Compound & Symmetry & lab value & Functional & Volume [Å³/atom] \\
\hline
YCu₈Ga₄ & I4/mmm & - & r2SCAN & 13.8 \\
CsLiNpBr₅ & P1̄ & - & r2SCAN+rVV10 & 34.2 \\
HfTi4Al & Cmmm & - & r2SCAN & 17.7 \\
BaSr₂OsO₆(O₂) & P2/m & - & r2SCAN & 13.8 \\
μ-Mo₆Co₇ & - & volume 12.90 Å³/atom (diffraction) & r2SCAN & 12.8 \\
C₁₄H₁₅NO₂ & Aea2 & - & r2SCAN+rVV10 & 8.8 \\
Lu₂Te₃ & Fddd & - & r2SCAN+rVV10 & 32.5 \\
CH₃ON₅ & Cc & - & r2SCAN+rVV10 & 9.3 \\
YCu₂PuO₂S₂ & P4mm & - & r2SCAN & 15.5 \\
CaYB12 & P4/mmm & - & r2SCAN & 9.9 \\
Tl₂RuF₆ & C2/m & - & r2SCAN & 16.3 \\
LiGd2AsS2 & Immm & - & r2SCAN & 23.5 \\
RuHBrCl₆ & C2 & - & r2SCAN+rVV10 & 25.4 \\
TiW & P2₁/m & - & r2SCAN & 16.1 \\
Co₂FeO₄ & Imma & - & r2SCAN+U & 10.1 \\
Y₃Cu₂Al₇ & R3̄m & - & r2SCAN & 18.3 \\
Rb₄LiMn₃F₁₂ & Im3̄m & - & r2SCAN+U & 14.5 \\
LaAu9Sn2 & R-3m & - & r2SCAN & 20.9 \\
TiNbMoRh & P4mm & - & r2SCAN & 15.8 \\
ScCrO₃ & P2₁3 & - & r2SCAN+U & 10.8 \\
MgRhGe & P4/nmm & - & r2SCAN & 16.9 \\
C₂₄H₁₀Cl₄N₂ & C2/c & - & r2SCAN+rVV10 & 11.6 \\
Hf₂TiB₂ & Immm & - & r2SCAN & 13.8 \\
Y₃ScPt₁₂ & P4/mmm & - & r2SCAN & 16.8 \\